DFT results

According to rev-vdW-DF2, MoSn2Se6 (R-3, no. 148) has a volume of 24 Å³ per atom.
According to rigid-ion Morse (force field), MgZnO2 (Cm, no. 8) has a volume of 12 Å³ per atom.
At the DFT (PBE) level, LaMnCoGe2 (I-4m2, no. 119) (remark: not the ground state; doubtful) shows a volume of 18 Å³ per atom.
According to PBE+D3(BJ), WO3 (tungsten trioxide) (Cmcm, no. 63) has a volume of 16 Å³ per atom. In the lab, WO3 (P21/c) shows a volume of 13.24 Å³/atom (diffraction).